We ran PBE+D3(BJ) on the (0 0 1) surface of bromargyrite (AgBr) (film 14.6 angstroms in thickness) and found that its E_vac − E_VBM is 5.30 eV. Measurements on AgBr (Fm-3m) find an ionisation energy of 6 eV (photoemission threshold).
When a freestanding sheet of SnSb2Te4 is calculated with PBE, the E_vac − E_VBM is 4.97 eV.
When the (010) surface of brookite TiO2 in Pbca (4.6 Å film) is calculated with HSE06, the E_vac − E_VBM is 9.18 eV. As measured, TiO2 (anatase, I41/amd) has an ionisation energy of 7.3 eV (valence band maximum relative to vacuum).
When a freestanding sheet of Sc3BiSeTe5 in Cm (2L) is calculated with PBE+D3(BJ) (remark: doubtful), the E_vac − E_VBM is 4.46 eV.
We ran LDA on the (1 0 0) surface of TiSiO4 in Cmmm (film 9.4 angstroms in thickness) and found that its E_vac − E_VBM is 7.82 eV.
We ran LDA on the (11-20) surface of TiSiC2 in P3m1 (8.1 Å film) and found that its E_vac − E_VBM is 4.59 eV.
When the (11-20) surface of BiNaS2 in R-3m (film 8.0 angstroms in thickness) is calculated with PBE+D3, the E_vac − E_VBM is 4.60 eV.
When the (001) surface of α-cristobalite SiO2 in P41212 (5.3 Å film) is calculated with HSE06@PBE, the E_vac − E_VBM is 9.19 eV. When SiO2 (amorphous) is measured, the ionisation energy is 9.4 eV.
We ran HSE06@PBE on the (1 1 0) surface of MgO in Fm-3m (film 13.4 angstroms in thickness) and found that its E_vac − E_VBM is 5.98 eV. As measured, MgO (Fm-3m) has an ionisation energy of 6.7 eV (MIES).
When a sheet of Sb2Se3 in Pnma (3 layers) is calculated with LDA, the E_vac − E_VBM is 5.04 eV. Experimentally, Sb2Se3 (orthorhombic, Pbnm setting, Pnma) has an ionisation energy of 5.13 eV ((100) face, XPS valence band edge and secondary electron cut-off).
We ran HSE06@PBE on a freestanding sheet of Bi3SbTe6 in Pm (2L) and found that its E_vac − E_VBM is 5.20 eV.
We ran LDA on a sheet of α-SnO in P4/nmm (1 layer) and found that its E_vac − E_VBM is 5.49 eV. In the lab, SnO (P4/nmm) shows an ionisation energy of 4.65 eV (film, p-type, measured in air, photoelectron spectroscopy in air).
When the (11-20) surface of delafossite YCuO2 in R-3m (3.5 Å film) is calculated with PBEsol, the E_vac − E_VBM is 4.79 eV.
When the (11-20) surface of Ca2SbCl in P3m1 (film 9.2 angstroms in thickness) is calculated with PBEsol, the E_vac − E_VBM is 4.09 eV.
We ran PBEsol on the (11-20) surface of GaInS3 in R3c (film 9.5 angstroms in thickness) and found that its E_vac − E_VBM is 6.48 eV.
When the neutral V(O) defect (site 3 of 4) in a sheet of W4S3O5 (supercell of 36 atoms) is calculated with PBEsol (remark: doubtful), the E_vac − E_VBM is 5.18 eV.
When a freestanding sheet of GeSe is calculated with HSEsol, the E_vac − E_VBM is 4.47 eV.
When the (1 0 0) surface of GeZrO4 in Cmmm (film 13.2 angstroms in thickness) is calculated with HSE06@PBE, the E_vac − E_VBM is 9.00 eV.
We ran rev-vdW-DF2 on a sheet of α-Hg2MoO4 in C2/c (2 layers) and found that its E_vac − E_VBM is 7.09 eV.
We ran r2SCAN on the (0 1 0) surface of AlGaSb2 in Pmc2_1 (film 7.5 angstroms in thickness) and found that its E_vac − E_VBM is 4.93 eV.
When a freestanding sheet of MoSeS is calculated with PBE, the E_vac − E_VBM is 5.55 eV.
When the (10-10) surface of hexagonal GaP (film 9.9 angstroms in thickness) is calculated with r2SCAN, the E_vac − E_VBM is 5.45 eV. Experimentally, GaP (F-43m) has an ionisation energy of 6.01 eV.
We ran HSE06 on the neutral V(Mo) defect in a sheet of MoTe2 (supercell of 36 atoms) (remark: doubtful) and found that its E_vac − E_VBM is 4.94 eV.
We ran HSEsol on the (010) surface of Al3InP2Sb2 in Cm (4.2 Å film) and found that its E_vac − E_VBM is 5.90 eV.
We ran PBE on the (11-20) surface of AlGaN2 in P3m1 (film 4.7 angstroms in thickness) and found that its E_vac − E_VBM is 5.45 eV.
When a freestanding sheet of tungstenite (WS2) in P6_3/mmc (1-layer slab) is calculated with vdW-DF2, the E_vac − E_VBM is 6.02 eV. In experiments on WS2 (R3m), the ionisation energy is 5.74 eV (film, 1 layer).
When the (0 1 0) surface of BGaAlP3 in Imm2 (film 3.6 angstroms in thickness) is calculated with PBEsol, the E_vac − E_VBM is 5.22 eV.
We ran PBE+D3(BJ) on the (11-20) surface of wurtzite AlSb (film 8.8 angstroms in thickness) and found that its E_vac − E_VBM is 5.03 eV. Experimentally, AlSb (phase not stated) has an ionisation energy of 5.22 eV (photothreshold).
We ran PBEsol on a freestanding sheet of BiSb3Te6 and found that its E_vac − E_VBM is 5.08 eV.
When the (10-10) surface of Sc2InN3 in P-3m1 (8.4 Å film) is calculated with HSE06, the E_vac − E_VBM is 3.99 eV.
We ran PBE on the (1 1 0) surface of chalcopyrite GaCuSe2 in I-42d (film 5.9 angstroms in thickness) and found that its E_vac − E_VBM is 5.22 eV.
We ran PBEsol on a freestanding sheet of Sb2SeTe2 (remark: doubtful) and found that its E_vac − E_VBM is 5.47 eV.